Calculated properties

When Cr4O11 (space group P1) is calculated with r2SCAN, the ΔH_f is -1.7 eV per atom. Experimentally, TlF (Pbcm) has a volume of 21.68 Å³/atom (diffraction). When orthorhombic thallous fluoride (space group Pbcm) is calculated with HSEsol, the mean atomic volume is 22 Å³/atom. When Hf5Ir3B (space group P63/mcm) is calculated with r2SCAN+rVV10, the ΔH_f is -0.8 eV per atom. When Ba2HfNbO6 (space group Fm-3m) is calculated with r2SCAN, the ΔH_f is -3.4 eV per atom. We ran r2SCAN+rVV10 on ThOI (space group R-3m) and found that its ΔH_f is -2.7 eV per atom. When Y(OH)3·H2O (space group Pc) is calculated with r2SCAN+rVV10, the mean atomic volume is 8 Å³/atom. We ran r2SCAN on Na3GaP2 (space group Ibam) and found that its magnetic moment per atom is 0.0 Bohr magnetons per atom. We ran r2SCAN on FeMo(SO4)3 (space group R3) and found that its ΔH_f is -1.5 eV per atom. When BiFeO3 (space group Pnma) is calculated with r2SCAN+U, the theoretical lowest direct bandgap is 1.65 eV. When Cs2NaAcI6 (space group R-3) is calculated with r2SCAN+rVV10, the ΔH_f is -1.7 eV per atom. We ran r2SCAN+rVV10 on CsMn4As3 (space group P4/mmm) and found that its density is 5.18 g/cm^3 and its cohesion energy is 3.56 eV per atom. When AgAl3Te5 (space group P1) is calculated with HSE06, the theoretical energy band gap is 2.5 eV. When NaBaAs (space group P63/mmc) is calculated with HSE06, the theoretical lowest direct bandgap is 1.37 eV. When GeICl (space group P3m1) is calculated with r2SCAN+D4, the density is 4.23 g/cm^3 and the decomposition energy ΔE_d (compound minus competing phases) is 61 meV atom⁻¹. When CuScW2O8 (space group P-1) (temperature: 1200) is calculated with PET-MAD corrected by r2SCAN, the mean α_L (300–1200 K) from MD with a DFT-corrected interatomic potential is 9.5 ppm/°C, the axial CTE anisotropy α_max − α_min (300–1200 K, MD with a DFT-corrected potential) is 15.2 ppm/°C and the magnitude of the mean CLTE, 300 K to 1200 K is 9.5 ppm/°C. When NP-LaPtSn is calculated with r2SCAN+rVV10, the shear modulus G is 39 GPa and the E is 103 GPa.